{"compound": "O5 W1 Zr1", "space_group": "Pm", "system": "-1% (001) biaxial strain", "method": "r²SCAN", "remark": "doubtful", "E_strained − E_unstrained [meV per atom]": 3.018}
{"compound": "MnP-type NiSi", "space_group": "Pnma", "system": "-1.5% biaxial strain in the (001) plane", "method": "SevenNet-l3i5 (machine-learned potential)", "V/N [Å^3/atom]": 12.1, "measured": "unstrained NiSi (Pnma): volume = 12.09 Å³/atom (diffraction)"}
{"compound": "Lu1 O4 Ta1", "space_group": "P2/c", "method": "SevenNet-0+D3(BJ) (machine-learned potential)", "V/N [Å^3/atom]": 11.8, "measured": "volume = 11.92 Å³/atom (diffraction)"}
{"compound": "cubic SrTiO3", "system": "[001] axis strained uniaxially by +1.5%", "method": "r²SCAN", "theoretical lowest direct bandgap [eV]": 2.706, "measured": "unstrained SrTiO3 (Pm-3m): smallest direct gap = 3.74 eV (photoelectrolysis quantum efficiency)"}
{"compound": "Br2 I1 Tl3", "space_group": "P-6m2", "system": "[0001] axis strained uniaxially by -0.5%", "method": "HSE06@PBE", "theoretical lowest direct bandgap [eV]": 2.151}
{"compound": "ordered HfS0.5Se1.5", "space_group": "P3m1", "method": "PET-OMat-S+D3(BJ) (machine-learned potential)", "lowest Γ-point phonon frequency excluding acoustic modes (imaginary reported as negative) [cm-1]": 25.74}
{"compound": "Pt1 Sn1 Te4", "system": "two-dimensional crystal, biaxial in-plane strain ε = +1.2%", "method": "GGA-PBEsol", "electron affinity χ [eV]": 4.84}
{"compound": "Al1 As3 Ga1 In1", "space_group": "Pmn2_1", "method": "GGA-PBEsol", "total energy with respect to the Cm-ordered phase [meV per atom]": 6.277}
{"compound": "Ge5C7", "space_group": "Cm", "system": "-0.75% biaxial strain in the (010) plane", "method": "GGA-PBEsol", "V/N [Å^3/atom]": 12.1}
{"compound": "Ge1 S1", "space_group": "R3m", "method": "LDA", "remark": "doubtful: it includes the strain energy of another functional's geometry", "energy relative to the rock-salt phase [meV per atom]": 5.12}
{"compound": "GeTiO3", "space_group": "Pm-3m", "system": "at 3 GPa", "method": "MACE-MPA-0 (machine-learned potential)", "bulk modulus K [GPa]": 171}
{"compound": "ordered ZnS0.1Se0.8Te0.1", "space_group": "Cm", "method": "PET-MAD-S 1.6 (machine-learned potential)", "V/N [Å^3/atom]": 22.9}
{"compound": "Ge3 Ni5 Pt3 Si5", "space_group": "Pm", "system": "+1.5% (001) biaxial strain", "method": "BLYP", "average DOS within approximately ±0.4 eV of the Fermi level [states/eV per atom]": 0.292}
{"compound": "Al2 As3 Ga4 P3", "space_group": "Cm", "system": "[010] axis strained uniaxially by +2%", "method": "GGA-PBE", "longest Ga bond length in the first coordination shell [Å]": 2.492, "mean transverse normal strain [%]": -0.440}
{"compound": "O6 Si2 Sn1", "space_group": "C2", "system": "[100] axis strained uniaxially by -1%", "method": "LDA", "E_strained − E_unstrained [meV per atom]": 0.215, "uniaxial stress σ (positive in tension) [GPa]": -0.316}
{"compound": "half-Heusler TiNiGe", "method": "MACE-MPA-0 (machine-learned potential)", "Voigt–Reuss–Hill shear modulus [GPa]": 66.22, "polycrystalline Young's modulus (Hill) [GPa]": 171.4, "C11 [GPa]": 211.5, "C12 [GPa]": 102.6, "C44 [GPa]": 75.49}